Simulation summary

Task: estimate the AM05 result for strontium hydride (#225).
Answer: cell volume per atom 16.7 A^3/atom
Experimentally, SrH2 (Pnma) has a volume of 14.93 Å³/atom (293 K, diffraction).

Task: estimate the r2SCAN result for YLu2ScO6 (R3) (+1% biaxial strain in the (11-20) plane).
Answer: cell volume per atom 14.5 A^3/atom

Q: What does PBEsol give for magnesium metastannate (#155) (at a pressure of 5 GPa)?
A: The cell volume per atom is 11.0 A^3/atom.

Task: estimate the PET-OMat-S (machine-learned potential) result for AlMn₂O₄ (#74).
Answer: cell volume per atom 10.9 A^3/atom

Q: What does LDA give for ordered In₀.₅Ga₀.₅Se (#156)?
A: The cell volume per atom is 26.1 A^3/atom.

Q: What does GFN1-xTB (tight binding) give for Co2Ni2GeSi3 (Pm) (-1% biaxial strain in the (001) plane)?
A: The cell volume per atom is 12.8 A^3/atom.

Task: estimate the PET-OMat-S (machine-learned potential) result for TiPtNi2Si4 (Pm) (at 10 GPa).
Answer: cell volume per atom 13.1 A^3/atom

Task: estimate the r2SCAN result for L12 triiron aluminide.
Answer: cell volume per atom 12.1 A^3/atom